First-principles data

Calculations on orthorhombic Tm3Pd4Ge4 (Immm) with r2SCAN yield a cell volume per atom of 18 Å^3/atom. Measurements on it find a volume of 18.25 Å³/atom (diffraction).
With HSE06, we obtain for Cu2MgSiS4 (Pmn21) a cell volume per atom of 19 Å^3/atom. In experiments on it, the volume is 18.83 Å³/atom (293 K, diffraction).
With r2SCAN, we obtain for cubic NaB6 (Pm-3m) a cell volume per atom of 10 Å^3/atom.
With r2SCAN, we obtain for triclinic In8Ir(PF6)7F6 (P-1) (spin polarisation off) a cell volume per atom of 15 Å^3/atom.